We ran DFT-LDA on Nb (Im$\bar{3}$m) and found that its unit-cell edge length a is 3.249 Å. In the lab, Nb (Im-3m) shows a = 3.301 Å (cubic).

When an O$_\text{N}$ center (next to 1 Hf, 3 Nb and 2 Ta) in Nb$_4$TaHfN$_6$ (Pm) (substitution level 1/12) is calculated with DFT (PBE) (remark: doubtful: it includes the strain energy of another functional's geometry), the substitutional energy is -0.83 eV.

We ran PET-OMat-S (machine-learned potential) on the (001) facet of cotunnite-type BaH$_2$ (7.8-Å-thick slab) and found that its γ$_{surf}$ is 0.42 J m-2.

When Sc$_2$AgNaTe$_4$ (P4/mmm) is calculated with r2SCAN meta-GGA, the D(E) averaged from about 0.4 eV below to about 0.4 eV above E$_F$ is 0.263 states/eV per atom.

We ran DFT (PBEsol) on InSc$_2$YN$_4$ (C2/m) (remark: doubtful) and found that its static k value is 49.1.

When a 2D form of ordered GaTe$_{0.5}$Se$_{0.5}$ (R3m) (2-layer stack) is calculated with r²SCAN+D3(BJ), the computed direct gap E$_g$,dir is 1.415 eV. Experiment gives GaTe0.5Se0.5 (alloy, monoclinic, C2/m) a band gap of 1.8 eV (nanostructure, photoluminescence).

We ran r2SCAN meta-GGA on In substituting for Ge (next to 4 Ge) in SnGe2 (P3m1) (1 in 16) and found that its D(E) averaged from about 0.4 eV below to about 0.4 eV above E$_F$ is 0.135 states/eV per atom.

When ordered Ta$_{0.6}$Nb$_{0.4}$C (Immm) is calculated with PET-OMat-S (machine-learned potential), the enthalpy of formation is -0.59 eV atom⁻¹.

We ran DFT (PBE) on Pd$_3$Pt$_2$NiSi$_3$ (Amm2) and found that its D(E) averaged from about 0.4 eV below to about 0.4 eV above E$_F$ is 0.225 states/eV per atom.

We ran HSE06 hybrid DFT on a sheet of rhombohedral graphite (C) (R-3m) (3 layers) (remark: doubtful: the step to a band edge, which was taken from another method's bands, may not hold here) and found that its work function is 4.36 eV. When C (graphene, P63/mmc) is measured, the work function is 4.6 eV (monolayer).

We ran DFT (PBE) on a Cu$_\text{Ag}$ center in Al$_2$AgPd$_4$Li (R$\bar{3}$m) (substitution level 1/4) (remark: doubtful) and found that its D(E) averaged from about 0.4 eV below to about 0.4 eV above E$_F$ is 0.382 states/eV per atom.

We ran MACE-MPA-0 (machine-learned potential) on a neutral Cs vacancy in CsLaS2 (R-3m) (under +2% of biaxial strain in the (0001) plane (on the ordered crystal's own axes), 28-atom cell, from the pure elements) and found that its energy of formation is 2.37 eV.

We ran rev-vdW-DF2 on a Sb$_\text{Se}$ center in PbSe (Cmcm) (substitution level 1/12) and found that its unit-cell edge length a is 4.265 Å, its b-axis length is 12.10 Å, its unit-cell edge length c is 4.491 Å, its mean dopant–neighbour distance over the 5 closest atoms is 3.167 Å and its atomic volume change ΔΩ/Ω$_0$ is 0.934 %.

We ran HSE06 hybrid DFT on the (010) facet of VTaO$_5$ (P2$_1$/m) (9.3-Å-thick slab) and found that its ionization potential is 7.39 eV.

When the (110) facet of ordered Hf$_{0.5}$Ti$_{0.5}$Si$_2$ (F222) (6.4-Å-thick slab) is calculated with PET-OMat-S (machine-learned potential), the γ$_{surf}$ is 1.95 J m-2.

We ran PBE0@PBE on the (010) facet of monoclinic ZrO$_2$ (P2$_1$/c) (5.2-Å-thick slab) and found that its ionization potential is 5.45 eV.